Calculated properties

1. MgSiAsP (Cc): r²SCAN density 2.98 g/cm³, cohesive energy 3.63 eV/atom
2. YMn2B6 (Immm): r²SCAN formation energy -0.57 eV/atom
3. ThB2C (R-3m), (01-12) surface: r²SCAN surface energy 1.67 J/m2
4. antiperovskite Mn3ZnN (Pm-3m): r²SCAN bulk modulus 132 GPa
5. Tb2NiGa4Ge2 (I4/mmm): r²SCAN shear modulus 55.1 GPa, Young's modulus 137 GPa
6. Ba2LaReO6 (Fm-3m): r²SCAN (remark: the magnetic order is undecided) largest atomic moment 0.90 μB, magnetisation 0.15 T, size of the spin polarisation at Fermi level 100 %, lead of parallel spins over the best other order 4 meV per magnetic atom
7. YMg2Fe9 (R-3m): r²SCAN bulk modulus 104 GPa
8. Gd3CuO6 (P-1): r2SCAN+U+rVV10 volume 13.2 Å³/atom
9. Ba2AgAu2 (C2/m): r²SCAN magnetic moment 0.00 μB/atom
10. Sr4Zn (I4/mmm): r²SCAN magnetic moment 0.00 μB/atom
11. LiCaSb (Pnma): r2SCAN+rVV10 magnetic moment 0.00 μB/atom
12. Nb2VSnH (Ama2): r²SCAN bulk modulus 155 GPa
13. CaAgBi (P6_3mc): r2SCAN+rVV10 shear modulus 28 GPa, Young's modulus 72 GPa
14. NaCa2 (P4/nmm): r²SCAN shear modulus 7 GPa, Young's modulus 19 GPa
15. C6H8O2N3Cl (P2_1/c): G0W0 from r2SCAN calculated least direct gap by G0W0 with spin-orbit coupling 5.01 eV, calculated excess of the least direct gap over the band gap by G0W0 with spin-orbit coupling 0.01 eV
16. V3CP (Cmcm): r²SCAN formation energy -0.79 eV/atom
17. Sc3CoP2 (Pnma): r²SCAN volume 16.7 Å³/atom
18. HfWO4 (C2/m): derived from the RPA on formation and cohesion (on r2SCAN's orbitals) formation energy per O atom by the RPA -4.12 eV
19. β-yttrium pyrosilicate (C2/m): AFQMC on cohesion (with the RPA's size correction) cohesive energy by AFQMC 6.96 eV per atom, share of the cohesive energy that comes from correlation 28 %
20. pyrochlore Y2V2O7: r2SCAN+U largest atomic moment 0.85 μB, magnetisation 0.19 T, lead of parallel spins over the best other order 6 meV per magnetic atom
21. wolframite indium niobate: G0W0 with the Bethe-Salpeter equation (from r2SCAN) (remark: estimated for the indirect exciton, with the direct one at 4.64 eV) calculated optical gap by G0W0 and the Bethe-Salpeter equation 4.49 eV
22. Ca2LaPt2 (P2_1/m): r²SCAN shear modulus 21 GPa, Young's modulus 55 GPa
23. K2ZnTe2 (Ibam), gap: G0W0, wavelength: 589, thickness: 500: G0W0 from r2SCAN calculated band gap by G0W0 to which the spectrum is moved 3.61 eV [measured: band gap = 3.0 eV (powder, optical)]
24. BiGeTe3 (R-3): r2SCAN+D4 density 6.41 g/cm³, energy above competing phases -35 meV/atom
25. C15 CaIr2: r²SCAN bulk modulus 180 GPa
26. GeI2Cl2 (C2/c): r2SCAN+rVV10 formation energy -0.71 eV/atom
27. nickeline (NiAs) (P63/mmc), (10-10) surface, no spin: r2SCAN+rVV10 work function 4.98 eV
28. ordered Sr0.5Ca0.5ClF (P4/nmm): HSE06 calculated band gap 6.92 eV
29. AcAgBi2 (P4/nmm), (102) surface: r2SCAN+rVV10 surface energy 0.83 J/m2
30. Fe5Co2 (R-3m): PBEsol+DMFT at 600 K with a fixed double counting, paramagnetic paramagnet's gap by DMFT 0.0 eV, largest instantaneous local moment along one axis by DMFT 2.59 μB, paramagnet's largest lasting local moment along one axis by DMFT 2.25 μB
31. Hf8C3N4 (C2/m): r²SCAN density 13.20 g/cm³, energy above competing phases 25 meV/atom, cohesive energy 7.70 eV/atom, states at Fermi level 0.18 per eV per atom
32. BaRh2Si9 (C2/c): HSE06 calculated least direct gap 0.55 eV, calculated band gap with spin-orbit coupling 0.35 eV